First-principles data

Compound  Symmetry  lab value  Functional  Computed E_gap [eV]
SrCdAsF  P4/nmm  -  HSE06  1.71
MnFe5Rh2  Pn-3m  -  r2SCAN  0.00
Ca2Bi2O7  P3121  -  r2SCAN  0.83
ordered In0.8Ga0.2N  P21  In0.8Ga0.2N (alloy, P63mc): band gap = 0.98 eV (film, 10 K, photoluminescence)  DD-r2SCANH with spin-orbit coupling  0.92
Nb2Ru2Ir  I4/mmm  -  r2SCAN  0.00
Al2Si8C9O  Cm  -  HSE06  3.10
CsK2YNb2O8  P3m1  -  r2SCAN  4.86
SrLa5Al5MoO18  P4mm  -  HSE06  0.00
Ti3Hg3B4  P-3m1  -  r2SCAN  0.00
ZrNbAl6  P4/mmm  -  r2SCAN  0.00
Nb2SiS  Pmm2  -  r2SCAN  0.00
CrBe2  P63/mmc  -  PBEsol  0.00